Simulation summary

When gallium phosphide (GaP) (P63/mmc) is calculated with r2SCAN+rVV10, the theoretical energy gap is 0.83 eV. When GaP (F-43m) is measured, the band gap is 2.2 eV. When CuGeO2 (P4/nmm) (on the lattice of SnGeO2) is calculated with HSE06, the theoretical energy gap is 0.00 eV. We ran HSE06 on WSnS3Se (P3m1) and found that its theoretical energy gap is 0.00 eV. We ran r2SCAN+rVV10 on ZnCdSSe (Pmm2) and found that its theoretical energy gap is 1.43 eV. In the lab, Cd0.5Zn0.5S0.5Se0.5 (wurtzite, P63mc) shows a band gap of 2.45 eV (film, 300 K, optical transmission). When cubic SrHfO3 (Pm-3m) is calculated with r2SCAN0, the theoretical energy gap is 6.40 eV. As measured, SrHfO3 (Pm-3m) has a band gap of 6.1 eV (cubic perovskite). We ran GW (G0W0@PBE) on LuLaO2S (P3m1) (remark: doubtful) and found that its theoretical energy gap is 3.81 eV. We ran HSE06 on Pb2HfTiO6 (Fm-3m) and found that its theoretical energy gap is 3.92 eV. When the Tl-Mg compound Tl3Mg (P63/mmc) ([11-20] axis strained uniaxially by -3%) is calculated with PBE, the theoretical energy gap is 0.00 eV.